DFT results

We ran DSH+SOC on trigonal NaSnIrH6 (P3m1) (lattice fixed to that of NaPbIrH6) and found that its computed lowest direct band-gap energy E_dir is 3.139 eV.
We ran HSE on monoclinic In2C3N6 (C2/m) (ε_[100] = +1.5%, uniaxial) and found that its V/N is 12 A^3/atom.
When In2GaTe2Se (P-3m1) (+1.5% biaxial strain in the (11-20) plane) is calculated with SevenNet-0 (machine-learned potential), the V/N is 29 A^3/atom.
When TaCu2Al (Fm-3m) is calculated with PET-OMat-S (machine-learned potential), the Voigt–Reuss–Hill shear modulus is 35.97 GPa, the E_VRH is 100.3 GPa, the elastic constant C11 is 177.2 GPa, the elastic constant C12 is 148.6 GPa, the elastic constant C44 is 65.51 GPa and the Poisson's ratio ν_H in the Hill approximation is 0.394.
We ran SG4 on monoclinic Sr4SnPbO8 (C2/m) (lattice fixed to that of Sr4TiSnO8) and found that its computed lowest direct band-gap energy E_dir is 2.679 eV.
When monoclinic Ag6Si (C2/m) is calculated with LDA, the DOS within ~0.2 eV of E_F is 0.251 states/eV per atom.
We ran MS2 on hexagonal Ti6InGe (P-6m2) and found that its V/N is 17 A^3/atom.
We ran PBEsol+U on rhombohedral Mg3Zn2S5 (R-3m) and found that its computed lowest direct band-gap energy E_dir is 2.002 eV.
We ran PET-OMat-S (machine-learned potential) on monoclinic Y2Se3 (C2/m) (biaxial ε_∥ = +1.5%, (001) plane) and found that its wavenumber of the lowest-lying optical phonon at the Brillouin zone centre (negative if imaginary) is 69.77 cm-1.
When orthorhombic TaW3Ru2 (Cmmm) (lattice fixed to that of TaW3Ag2) is calculated with rVV10, the DOS within ~0.2 eV of E_F is 1.306 states/eV per atom.
We ran HSE on orthorhombic Ag2O3 (Fdd2) (ε_[001] = +3%, uniaxial) and found that its wavenumber of the lowest-lying optical phonon at the Brillouin zone centre (negative if imaginary) is 116.5 cm-1.
When orthorhombic MoGeSi (Cmmm) is calculated with r²SCAN, the theoretical density is 7.666 g/cm3, the average distance from each atom to its closest neighbor is 2.617 Å, the lattice constant a is 4.616 Å, the lattice parameter b is 8.003 Å, the lattice constant c is 4.613 Å and the average distance from the Mo site to its 10 nearest neighbors is 2.659 Å.
When InGa3Al2P4As2 (Cm) is calculated with SevenNet-l3i5+D3(BJ) (machine-learned potential), the bulk elastic modulus is 73 GPa.
We ran GGA-PBEsol on Ni2GaGe (P63/mmc) and found that its electron-phonon resistivity at 300 K is 14 uOhm cm.
When tetragonal Mg2HfZr3In6 (I4mm) (pressurized to 3 GPa) is calculated with r²SCAN, the computed E_g is 0.0 eV.
We ran r²SCAN on tetragonal LiZnAsO4 (I-4) and found that its formation energy is -1.7 eV/atom.
When cubic Cs2NaGaH6 (Fm-3m) (lattice fixed to that of Cs2NaInH6) is calculated with r²SCAN, the wavenumber of the lowest-lying optical phonon at the Brillouin zone centre (negative if imaginary) is 68.64 cm-1, the mean electronic dielectric constant ε_∞ is 3.621, the directionally averaged long-wavelength refractive index is 1.903 and the birefringence (n_e − n_o) is 0.000.
We ran PET-OMat-S (machine-learned potential) on Ta5Rh (P4/mmm) (+2% biaxial strain in the (001) plane) (remark: without LO-TO splitting) and found that its ω_max(Γ) is 173 cm-1.
We ran GGA-PBEsol on cubic TiNiCuAl (F-43m) (biaxial ε_∥ = +0.5%, (001) plane) and found that its wavenumber of the lowest-lying optical phonon at the Brillouin zone centre (negative if imaginary) is 130.6 cm-1.
When Si3Ge11 (R3m) is calculated with r²SCAN, the theoretical density is 4.726 g/cm3, the average distance from each atom to its closest neighbor is 2.421 Å, the lattice constant a is 3.973 Å, the lattice constant c is 68.11 Å and the average distance from the Si site to its 4 nearest neighbors is 2.417 Å.
As measured, MnFe2Si (Fm-3m) has a saturation moment per atom of 0.4625 μB (2 K, spontaneous magnetization). We ran PBEsol+SOC on cubic MnFe2Si (Fm-3m) and found that its net spin moment is 0.8 μB per atom.
When tetragonal AgInSiS4 (I-4) (lattice fixed to that of AgInSiSe4) is calculated with DD-r2SCANH, the computed lowest direct band-gap energy E_dir is 3.566 eV.
We ran GGA-PBEsol on Ga2NP (P3m1) (+2.4% biaxial strain in the (10-10) plane) and found that its direction-averaged ω_p is 1.987 eV, its ρ × λ (directional average) is 70.11 10⁻¹⁶ Ω m², its ΔE vs. the undeformed cell is 11.78 meV/atom and its mean in-plane stress (negative in compression) is 4.984 GPa.
We ran MACE-MPA-0+D3(BJ) (machine-learned potential) on Sc4GeO8 (C2/m) and found that its θ_D from the mean sound velocity is 518.9 K.
As measured, H3BOF4 (P-1) has a volume of 9.84 Å³/atom (diffraction). We ran r2SCAN+D4 on H3BOF4 (P-1) and found that its V/N is 9 A^3/atom.
We ran GFN1-xTB (tight binding) on GaAlP2 (P21/m) and found that its V/N is 23 A^3/atom.
We ran r²SCAN on orthorhombic VRuPdAu (Pmmm) (remark: doubtful) and found that its theoretical density is 12.71 g/cm3, its average distance from each atom to its closest neighbor is 2.695 Å, its lattice constant a is 3.782 Å, its lattice parameter b is 3.840 Å, its lattice constant c is 4.098 Å and its average distance from the Pd site to its 12 nearest neighbors is 2.764 Å.
We ran GGA-PBEsol on rhombohedral CdGaSbTe (R3m) and found that its wavenumber of the lowest-lying optical phonon at the Brillouin zone centre (negative if imaginary) is 33.45 cm-1, its average lattice thermal conductivity at 300 K is 6.714 W/(m K), its in-plane (⊥ c) lattice thermal conductivity at 300 K is 6.991 W/(m K), its phonon thermal conductivity along the c-axis at 300 K is 6.160 W/(m K) and its orientation-averaged phonon thermal conductivity at 300 K for isotopically pure material is 6.846 W/(m K).
When tetragonal Cd2Zn2SeTe3 (P-4m2) is calculated with GGA-PBEsol, the θ_D from the mean sound velocity is 190.4 K.
When orthorhombic Co4AlGa2Ge (Pmmm) is calculated with PET-OMat-S (machine-learned potential), the θ_D from the mean sound velocity is 361.1 K.
When tetragonal CsRbCa2AsSb (P4mm) is calculated with r²SCAN, the lattice constant a is 5.275 Å, the lattice constant c is 8.479 Å, the theoretical density is 3.485 g/cm3 and the average distance from each atom to its closest neighbor is 3.292 Å.
We ran r²SCAN on orthorhombic PbZn3S2Se2 (Cmm2) and found that its V/N is 24 A^3/atom.